DFT results

Task: estimate the PBEsol result for Bi4O4TeSe (Cmmm, No. 65) (+2% [010] uniaxial strain, lateral dimensions fixed) (remark: doubtful: the gap is so narrow that the bands may be crossed or inverted).
Answer: calculated direct gap Eg,dir 0.874 eV

Q: What does r2SCAN+rVV10 give for SnSSe (P-3m1, No. 164) (ε_biax = +1.5% in the (0001) plane, all other strains zero)?
A: The calculated direct gap Eg,dir is 1.276 eV.

Q: What does PBE0@PBE give for ordered In1.5Al0.5O3 (R3, No. 146) (ε_biax = +2.4% in the (10-10) plane, all other strains zero)?
A: The calculated direct gap Eg,dir is 3.485 eV.

Task: estimate the HSE06@PBE result for Zn3SSe2 (Cmc21, No. 36) (-4.5% (100) biaxial strain).
Answer: calculated direct gap Eg,dir 2.796 eV

Q: What does HSE06@PBE give for WSSe (P3m1, No. 156) (+1.6% (0001) biaxial strain)?
A: The calculated direct gap Eg,dir is 1.532 eV.
As measured, WSSe (alloy, P63/mmc) has an optical gap of 1.77 eV (1 layer, micro-photoluminescence peak).

Task: estimate the HSE06 result for Cu2GaScO4 (P-3m1) (on the lattice of Cu2GaAlO4).
Answer: calculated direct gap Eg,dir 3.328 eV

Task: estimate the HSE06@PBE result for Al3PAs2 (I-4m2, No. 119).
Answer: calculated direct gap Eg,dir 2.534 eV

Task: estimate the HSE06 result for 1T-SnSe2 (P-3m1).
Answer: calculated direct gap Eg,dir 1.558 eV
Experiment gives it a smallest direct gap of 1.62 eV (optical measurement).

Task: estimate the PBE0@PBE result for orthorhombic tridymite (SiO2) (C2221, No. 20) ([001], [010] shear strain component = +2.25%).
Answer: calculated direct gap Eg,dir 8.063 eV
Measurements on unstrained SiO2 (P42/mnm) find an optical gap of 8.75 eV (single crystal, 290 K, optical absorption threshold).

Task: estimate the HSE06@PBE result for RbAuSe (Cmcm, No. 63) (+0.8% (100) biaxial strain).
Answer: calculated direct gap Eg,dir 2.821 eV

Task: estimate the HSE06 result for BaMgTi2O6 (Pmm2, No. 25).
Answer: calculated direct gap Eg,dir 4.708 eV

Q: What does HSE06@PBE give for Ge2BiSb3Te8 (Cm, No. 8) (-2.4% [100] uniaxial strain) (remark: doubtful: the step to a band edge, which was taken from another method's bands, may not hold here)?
A: The calculated direct gap Eg,dir is 0.451 eV.

Task: estimate the HSE06@PBE result for an ultrathin sheet of Mg2H2O3 (biaxially strained in plane by +0.75%).
Answer: calculated direct gap Eg,dir 4.246 eV

Q: What does vdW-DF-cx give for GeSi2O6 (C2) (-0.75% biaxial strain in the (100) plane)?
A: The calculated direct gap Eg,dir is 4.470 eV.

Task: estimate the GW (G0W0 from PBE) result for wurtzite GaP (P63mc).
Answer: calculated direct gap Eg,dir 2.016 eV
In experiments on GaP (wurtzite, P63mc), the band gap is 2.13 eV (nanostructure, 4 K).

Q: What does MS2 give for TiSn2SSe5 (P3m1) (+3% uniaxial strain along [11-20])?
A: The calculated direct gap Eg,dir is 0.427 eV.

Q: What does HSE06 give for NaGaP2S7 (C2, No. 5)?
A: The calculated direct gap Eg,dir is 3.103 eV.

Q: What does PBE+D3(BJ) give for HfSSe (C2/m, No. 12) ([010], [001] shear strain component = +1.5%)?
A: The calculated direct gap Eg,dir is 0.415 eV.

Task: estimate the PBE result for In5AlP6 (P3m1).
Answer: calculated direct gap Eg,dir 0.716 eV

Task: estimate the PBEsol result for ordered In0.5Al0.5Sb (R3m, No. 160) (+1.5% (0001) biaxial strain).
Answer: calculated direct gap Eg,dir 0.331 eV

Q: What does PBE give for Ga3B3N5As (Cm)?
A: The calculated direct gap Eg,dir is 0.659 eV.

Q: What does LDA give for rocksalt CaS (Fm-3m, No. 225)?
A: The calculated direct gap Eg,dir is 2.983 eV.
Experiment gives CaS (Fm-3m) a smallest direct gap of 5.34 eV (NaCl type, single crystal, 2 K, direct gap at X point).

Task: estimate the HSE06@PBE result for SrHfO3 (P4/mbm, No. 127).
Answer: calculated direct gap Eg,dir 5.723 eV
In the lab, SrHfO3 (Pnma) shows a band gap of 6.1 eV (film, spectroscopic ellipsometry).

Task: estimate the PBE0 result for cubic KTaO3.
Answer: calculated direct gap Eg,dir 4.898 eV
In experiments on it, the smallest direct gap is 4.15 eV (295 K, spectroscopic ellipsometry).